First-principles data

compound; symmetry; case; method; electron effective mass m* [m0]; expt.
BeBr2; Ibam; -; LDA; 0.29; -
Sc2TaVO8; I-4; -; PBEsol; 3.26; -
Sc2BN3; P63mc; -; TASK; 0.35; -
MgZn3Cl8; Immm; -; PBEsol; 0.35; -
WMo3S8; P-6m2; under biaxial strain of -1% in the (0001) plane; PBE+D3(BJ); 0.54; -
BaSrHf2O6; Amm2; -; mBJ; 0.54; -
PbCdTe2; P3m1; -; LDA; 0.29; -
CsCl-type KI; -; -; PBEsol+SOC; 0.29; KI (Fm-3m): electron mass 0.536 m_e (polaron mass, cyclotron resonance)
SnGeO2; Cm; -; LDA; 0.44; -
natisite-type Li2TiSiO5; -; under biaxial strain of +1.5% in the (001) plane; PBEsol; 2.09; -
InGa4BN6; P3m1; -; r²SCAN; 0.22; -
LiMg6GaO8; P4/mmm; under uniaxial strain of -1% in the [110] direction; PBE; 0.43; -
Sn2GeSiO6; R3; -; LDA; 0.85; -
kappa-Ga2O3; -; -; r²SCAN; 0.26; Ga2O3 (beta, monoclinic, C2/m): electron mass 0.28 m_e
HgZn5S6; P3m1; -; mBJ; 0.35; -
WSSe; P3m1; under uniaxial strain of +0.75% in the [11-20] direction; PBE+D3(BJ); 0.44; -